Formula, Symmetry, Case, Functional, Remark, Result, measured
Heusler MnNi₂Si, -, -, MACE-MPA-0 (machine-learned potential), -, lowest optical phonon frequency at Γ (imaginary shown as negative) 187.1 1/cm, -
Ga₆Al₂SbAs₇, P3m1, -, GGA-PBEsol, -, atomic volume 23.5 Å³/atom, -
ordered Ta₀.₂₅Nb₀.₇₅N, P6̄m2, -1.5% uniaxial strain parallel to [0001], GGA-PBEsol, -, mean transverse strain ε_trans 0.276 %, -
Ba₂PbSnO₆, P4/mmm, -, r2SCAN+rVV10, doubtful, N(E) within ~0.2 eV of E_F 0.054 states/eV per atom, -
Cr₃Fe₃Sn₂, P6̄m2, -, revTPSS, -, N(E) within ~0.2 eV of E_F 0.656 states/eV per atom; spin polarization around the Fermi energy 27.25 %; largest on-site spin moment 2.171 Bohr magnetons, -
MnGa₂SiO₆, P6̄m2, external pressure of 9 GPa, TPSS, -, total magnetic moment per atom 0.43 μB per atom, -
EuPt₈NiAl₂, I4₁/amd, -, PBE+U, -, cell parameter a 10.87 Å; c-axis lattice parameter 6.795 Å, -
SnGe₂Te₃, P1, -, GGA-PBE, -, theoretical E_gap 0.39 eV, -
NiWMo₂, Cmm2, +1.6% uniaxial strain parallel to [100], GGA-PBE, -, N(E) within ~0.2 eV of E_F 0.794 states/eV per atom; mean Fermi velocity ⟨v_F⟩ 4.575 10⁵ m/s; strain energy 2.246 meV/atom; uniaxial stress (tension positive) 3.014 GPa, -
Cd2Mn3O8, C2/m, -1.5% biaxial strain in the (010) plane, LDA, -, total magnetic moment per atom 0.69 μB per atom, -
InAl₂P₃, Cmc2₁, (001)-plane biaxial strain: -1.5%, GGA-PBE, -, theoretical E_g^dir 2.103 eV, -
Pt₂Ge, P6₃/mmc, -, LDA, -, N(E) within ~0.2 eV of E_F 0.543 states/eV per atom, -
Ge₃Hf₃N₈, P6̄, -, PET-OMAD-S+D3(BJ) (machine-learned potential), -, E_f -0.84 eV per atom, -
NiSb, Fm3̄m, -, rSCAN, -, atomic volume 17.7 Å³/atom, NiSb (P63/mmc): volume 17.22 Å³/atom (diffraction)
L12 TiPd3, Pm-3m, -, PET-OMat-S (machine-learned potential), -, bulk elastic modulus 168 GPa, -
YSc₂In₂N₅, I4mm, -, LDA, -, atomic volume 12.2 Å³/atom, -
ordered Ga₀.₂₅Al₀.₇₅N, P3m1, -, revPBE, -, atomic volume 11.1 Å³/atom, -
Rb₂PdF₆, Fm3̄m, -, r²SCAN, without LO-TO splitting, highest phonon wavenumber at q = 0 (without LO–TO splitting) 597 1/cm, -
BaCaTi2O6, P4/mmm, +1.5% biaxial strain in the (110) plane, r²SCAN, -, lattice strain perpendicular to the (110) planes -0.889 %, -
AuCuSn₂, P3̄m1, "(101̄0)-plane biaxial strain: -2.4%, cell clamped out of plane", GGA-PBE, -, theoretical E_gap 0.00 eV, -
Ge₂Si, C2/m, -, GW (G0W0@PBEsol), -, theoretical E_g^dir 1.471 eV, -
Nb3B4, Immm, -, PET-OMAD-S (machine-learned potential), -, atomic volume 10.3 Å³/atom, volume 10.97 Å³/atom (diffraction)
Li8HfO6, R-3, -, GGA-PBE, doubtful, conduction-band effective mass 1.52 mₑ, -
alpha-WO₃, P4/nmm, (001)-plane biaxial strain: -0.8%, HSE06@PBE, -, theoretical E_g^dir 2.247 eV, "unstrained WO3 (P21/c): smallest direct gap 3.5 eV (direct optical gap, photoelectrochemical)"